compound, space group, case, functional, result, experiment
Al₂As₃Ga₂Sb, C2, (001)-plane biaxial strain: -1%, HSE06, min. optical phonon freq. at Γ (imag. as negative) 79.86 cm-1, -
Bi2O2Se, I4/mmm, at 2.5 GPa, PBEsol, "min. optical phonon freq. at Γ (imag. as negative) 71.11 cm-1; direction-averaged lattice contribution to the thermal conductivity at 300 K 3.980 W/m·K; κ_lat ⊥ c at 300 K 4.828 W/m·K; lattice thermal conductivity parallel to c (300 K) 2.285 W/m·K; mean phonon thermal conductivity κph at 300 K, excluding phonon-isotope scattering 4.026 W/m·K", "Bi2O2Se (I4/mmm) at ambient pressure: thermal conductivity = 1 W/(m K) (polycrystal, 295 K, measured total); Bi2O2Se (I4/mmm) at ambient pressure: thermal conductivity = 1.74 W/(m K) (single crystal, in the basal plane, 300 K, frequency-domain thermoreflectance), thermal conductivity = 0.92 W/(m K) (single crystal, along c, 300 K, frequency-domain thermoreflectance)"
Sc4BiTe4, C2/m, -, PET-MAD-S 1.6 (machine-learned potential), min. optical phonon freq. at Γ (imag. as negative) 56.47 cm-1, -
γ′-Ni3Al, Pm-3m, +3.6% biaxial strain in the (110) plane, EAM (force field), min. optical phonon freq. at Γ (imag. as negative) 192.7 cm-1, -
Cd₂MgS₃, P3m1, (0001)-plane biaxial strain: -2%, PBEsol, min. optical phonon freq. at Γ (imag. as negative) 26.22 cm-1; one-third of the trace of the high-frequency dielectric tensor 5.449; orientationally averaged refractive index in the long-wavelength limit 2.334, -
As₄Ga₅P, I4̄m2, (001)-plane biaxial strain: -0.8%, PBEsol, min. optical phonon freq. at Γ (imag. as negative) 60.06 cm-1, -
chalcopyrite As₂SiZn, -, P = 1.5 GPa, r2SCAN, min. optical phonon freq. at Γ (imag. as negative) 79.67 cm-1; one-third of the trace of the high-frequency dielectric tensor 10.86; orientationally averaged refractive index in the long-wavelength limit 3.296, "As2SiZn (I-42d) at ambient pressure: electronic permittivity = 10.308 (in the basal plane); As2SiZn (chalcopyrite, I-42d) at ambient pressure: refractive index = 3.19 (at 10600 nm)"
CdO₅Sn₄, I4̄m2, in the CdZn₄O₅ lattice, PBEsol, min. optical phonon freq. at Γ (imag. as negative) -254.3 cm-1, -
GeNbW, P6̄2m, -, PET-OMAD-S (machine-learned potential), min. optical phonon freq. at Γ (imag. as negative) 96.87 cm-1, -
Ag₄Ba₃Se₆Sr, Cm, (100)-plane biaxial strain: -1%, r2SCAN, min. optical phonon freq. at Γ (imag. as negative) 37.65 cm-1, -
SnTeSe4, C2/m, -, r2SCAN+D3(BJ), min. optical phonon freq. at Γ (imag. as negative) 54.40 cm-1, -
CdO₂Zn, I4̄2d, -, r2SCAN, "min. optical phonon freq. at Γ (imag. as negative) 90.07 cm-1; direction-averaged lattice contribution to the thermal conductivity at 300 K 11.06 W/m·K; κ_lat ⊥ c at 300 K 11.29 W/m·K; lattice thermal conductivity parallel to c (300 K) 10.59 W/m·K; mean phonon thermal conductivity κph at 300 K, excluding phonon-isotope scattering 11.50 W/m·K", -